Benchmark for cubic Mg2Si

Formation energy. Measurements give -63.59 kJ/mol, or -0.2197 eV/atom (formation enthalpy, cubic) and -67 kJ/mol, or -0.23 eV/atom (formation enthalpy). Calculations give -0.213 eV/atom with r2SCAN+D3(BJ), -0.172 eV/atom with LDA, -0.219 eV/atom with r2SCAN0, -0.156 eV/atom with PBE, -0.2 eV/atom with HSE06+D3, -0.168 eV/atom with vdW-DF-cx, -0.112 eV/atom with MACE-MPA-0 (a learned potential that was trained on PBE), at its own relaxed structure and not DFT's, -0.204 eV/atom with r2SCAN, -0.198 eV/atom with PBE0, -0.129 eV/atom with rVV10, -0.19 eV/atom with HSE06, -0.243 eV/atom with BLYP, -0.154 eV/atom with RPBE and -0.157 eV/atom with PBEsol.

Grüneisen parameter at 300 K. Measurements give 1.17 (polycrystal, 295 K, macroscopic value from thermal expansion and calorimetry). Calculations give 1.34 with first-order quasi-harmonic phonons in HSE06 (with r2SCAN's k-mesh correction), 1.368 with PBE, 1.18 with PET-OMAD-S (machine-learned potential), 1.34 with r2SCAN, quasi-harmonic to first order, 1.346 with PBEsol, 1.341 with LDA, 1.34 with r2SCAN, 1.42 with PET-OMAD, quasi-harmonic to first order (on a structure that the potential relaxed and DFT didn't), by a learned potential and 1.34 with PBEsol, quasi-harmonic to first order.

Static dielectric constant. Measurements give 18.8 and 20 (300 K, quoted from Madelung's handbook). Calculations give 25.7 with BLYP, 20.3 with revPBE+D3, 20.4 with HSE06, 23 with PBEsol, 19 with r2SCANh, 20.1 with HSEsol, 23.5 with revPBE, 21.7 with PBE+D3, 23.5 with PBE, 19.4 with r2SCAN+D4, 23.5 with RPBE, 19.7 with r2SCAN, 22.8 with LDA and 19.7 with PBE0.